Computed values

## hexagonal ScCd3 [No. 194], (0001) slab, 9.8 Å film
DFT-PBEsol results
remark: doubtful
density of states within about 0.2 eV of the Fermi energy: 0.693 states/eV per atom

## rock salt magnesium oxide
DFT-PBE results
static εr: 11
experimental value: static permittivity = 9.8 (bulk)

## CaCdF4 [Pmmn]
DFT (LDA) results
electron effective mass m*: 0.54 m_0

## Cd2AsPSe6, neutral Se on the Cd site (Se_Cd) (site 2 of 2) in a sheet, 30-atom cell, from the pure elements
WC results
remark: doubtful: it includes the strain energy of another functional's geometry
energy of formation: 2.5 eV

## t-tellurium, substitutional Bi (Bi_Te), 1 in 27
MACE-MPA-0 (machine-learned potential) results
remark: doubtful
substitution energy E_sub: -0.5 eV

## monoclinic Sn3Ge2SiN8 [No. 6]
DFT-PBEsol results
calculated largest spacing between adjacent energy levels near the Fermi level: 1.024 eV
calculated gap between the highest occupied and lowest unoccupied levels: 1.024 eV

## orthorhombic ZrTiSi2 [No. 31], (100) slab, 7.5 Å film
optB88-vdW results
remark: doubtful: it includes the strain energy of another functional's geometry
surface energy σ: 1.9 J/m²

## B2 cobalt aluminide, (110) slab, 6.0 Å film
DFT (r2SCAN) results
density of states within about 0.2 eV of the Fermi energy: 0.728 states/eV per atom

## orthorhombic Ti3Ni3CdSi2 [No. 38]
DFT-PBEsol results
density of states within about 0.4 eV of the Fermi energy: 0.667 states/eV per atom

## C54 titanium disilicide, (001) slab, 8.5 Å film
DFT (r2SCAN) results
density of states within about 0.2 eV of the Fermi energy: 0.681 states/eV per atom

## α-titanium, (0001) slab, 9.3 Å film
DFT-PBE results
surface energy σ: 2.0 J/m²
experimental value: Ti (P63/mmc): mean surface energy = 1.7 J/m²

## rhombohedral Sb2Te3 [R-3m]
PBE+D3(BJ) results
cell volume per atom: 31 Å3/atom
experimental value: volume = 31.97 Å³/atom (302 K, diffraction)